DFT results

Experimentally, ZrO2 (phase not stated) has a band gap of 5.8 eV (gate oxide). Calculations on ZrO2 [Pca21] with r2SCAN+rVV10 yield a theoretical bandgap energy of 4.40 eV.
With HSE06@PBE, we obtain for B2AlAs3 [Imm2, orthorhombic] a theoretical bandgap energy of 1.13 eV.
Measurements on NaCl (Fm-3m) find a density of 2.16 g/cm³ (300 K). Calculations on NaCl [P63/mmc] (started as wurtzite) with PBE yield a density ρ of 1.742 g/cm^3, a mean nearest-neighbour distance of 2.755 angstrom, an a of 4.772 angstrom, a lattice parameter c of 5.648 angstrom and a minimum pair distance r_min around Na sites of 2.755 angstrom.
When Ta2O5 (Pmmm) is measured, the volume is 12.73 Å³/atom (diffraction). With PBE, we obtain for Ta2O5 [Pmmn, orthorhombic] a V/N of 14.2 Å3/atom.
With PBEsol, we obtain for Mo2NbCN2 [Pm] (-3.6% biaxial strain in the (001) plane) a maximum distance from N to its first-shell neighbors of 2.138 angstrom and a strain along the (001) plane normal of 4.284 %.
Calculations on ordered Ge0.25Si0.75O2 [Immm, orthorhombic] (+2.25% equibiaxial strain in (001), other strain components zero) with PBEsol yield an energy relative to the unstrained structure of 19.97 meV per atom and a mean in-plane normal stress in the tension-positive convention of 16.49 GPa.
As measured, HgTe (F-43m) has a volume of 33.50 Å³/atom (diffraction). With WC, we obtain for HgTe [F-43m] a V/N of 34.6 Å3/atom.
With PET-MAD-S 1.6+D3(BJ) (machine-learned potential), we obtain for ordered InTe0.25Se0.375S0.375 [Pm, monoclinic] (remark: without LO-TO splitting) a highest optical phonon frequency at Γ of 292 1/cm.
With PBEsol, we obtain for ZrMoP2 [Imm2, orthorhombic] ([001] axis strained uniaxially by +1%) an a of 3.238 angstrom, a lattice parameter b of 3.394 angstrom, a lattice parameter c of 11.66 angstrom, a density ρ of 6.455 g/cm^3, a mean nearest-neighbour distance of 2.494 angstrom and a shortest P–neighbor distance in the first coordination shell of 2.434 angstrom.
With PBEsol, we obtain for HfTi3O8 [Cmmm] (-0.5% biaxial strain in the (001) plane) a theoretical bandgap energy of 1.96 eV.
With PBEsol, we obtain for FeCoPtNi [Pmmm, orthorhombic] ((001)-plane biaxial strain: +1%) a maximum distance from Fe to its first-shell neighbors of 2.584 angstrom and a strain along the (001) plane normal of -1.006 %.
With MACE-MPA-0 (machine-learned potential), we obtain for Ni3Hg2Ga [P4/mmm, tetragonal] a modulus of rigidity (Hill average) of 36.63 GPa, an E_Hill of 99.58 GPa, an elastic constant C11 of 143.2 GPa, an elastic constant C12 of 107.1 GPa, an elastic constant C13 of 104.4 GPa and an elastic constant C33 of 144.5 GPa.
With PBEsol, we obtain for Hf3Ni2Si3 [Cmcm] a maximum distance from Ni to its first-shell neighbors of 2.372 angstrom.
With PET-MAD-S 1.6 (machine-learned potential), we obtain for FeB-type TiSi [Pnma] (+1.6% biaxial strain in the (010) plane) a V/N of 15.1 Å3/atom.
With PET-OMat-S+D3(BJ) (machine-learned potential), we obtain for MoSSe [P63mc] (+0.8% uniaxial strain along [1-100]) an energy relative to the unstrained structure of 0.626 meV per atom and an axial stress under uniaxial loading (tensile positive) of 1.369 GPa.
With PBE, we obtain for Mo2Ir2NiSi4 [P3m1, trigonal] a DOS near EF (about ±0.2 eV) of 0.472 states/eV per atom.
With PET-OMat-S (machine-learned potential), we obtain for Pd3Zn3SnGe [Pm, monoclinic] ((001)-plane biaxial strain: +1.2%) a V/N of 16.2 Å3/atom.
Calculations on TiAu2 [I4/mmm] (+1.6% biaxial strain in the (001) plane) with r²SCAN yield a net spin moment of 0.16 μ_B/atom.
With PBE, we obtain for InGaS3 [R3c] (remark: doubtful) a mean nearest-neighbour distance of 2.436 angstrom and a shortest S–neighbor distance in the first coordination shell of 2.399 angstrom.
With PBE, we obtain for ZrSi2O6 [C222, orthorhombic] a V/N of 17.4 Å3/atom.
Calculations on LiOH [P2_1/m, monoclinic] with PBE+D3(BJ) yield a ⟨d⟩ from the Li site to its 11 NNs of 2.280 angstrom.
With LDA, we obtain for an isolated sheet of InI a conduction-band effective mass of 0.21 m_e.
With PBE, we obtain for a sheet of HfSnS4 (on the lattice of TiSnS4) a mean nearest-neighbour distance of 2.539 angstrom, a thickness between the outermost atoms of 3.005 angstrom and a ⟨d⟩ from the Hf site to its 6 NNs of 2.549 angstrom.
With PBE, we obtain for Mg2CdSbCl3 [P4/mmm, tetragonal] (at the lattice parameters of Mg2CdAsCl3) a K0 of 67 GPa.